DFT results

PET-OMAD-S (machine-learned potential) gives scheelite-type MoPbO4 (at 12 GPa) a volume of 12.9 Å³/atom. When MoPbO4 (I41/a) at ambient pressure is measured, the volume is 14.90 Å³/atom (diffraction).
GGA-PBEsol predicts that GeTe3 (P4/mmm) has a volume of 28.9 Å³/atom.
PET-OMat-S+D3(BJ) (machine-learned potential) predicts that AlNaSi (P6_3/mmc) has a volume of 22.5 Å³/atom. When AlNaSi (P4/nmm) is measured, the volume is 21.03 Å³/atom (diffraction).
GGA-PBEsol gives La2SbO2 (I4/mmm) a volume of 22.3 Å³/atom.
PET-OMAD-S+D3(BJ) (machine-learned potential) gives SrBi2O4 (C2/m) (-0.75% biaxial strain in the (100) plane) a volume of 16.4 Å³/atom.
HSE gives Sc2CaB2O7 (R32) (at 2 GPa) a volume of 15.2 Å³/atom.
mBEEF predicts that fcc Ru has a volume of 13.3 Å³/atom. In the lab, Ru (P63/mmc) shows a volume of 13.55 Å³/atom (diffraction).
vdW-DF2 predicts that ordered Hf2Zr0.5Ti0.5N2 (P2/m) has a volume of 14.4 Å³/atom.
PBE0+SOC gives Cd2AlBiO6 (R3) a volume of 11.6 Å³/atom.
mBEEF predicts that MgAgAs-type PtTiGe has a volume of 17.2 Å³/atom.
r²SCAN gives Hg2GePbBi4 (I-4) a volume of 37.5 Å³/atom.
optB88-vdW predicts that 3R-TaS2 (+2% biaxial strain in the (0001) plane) has a volume of 20.5 Å³/atom. As measured, unstrained TaS2 (Fmm2) has a volume of 35.06 Å³/atom (diffraction).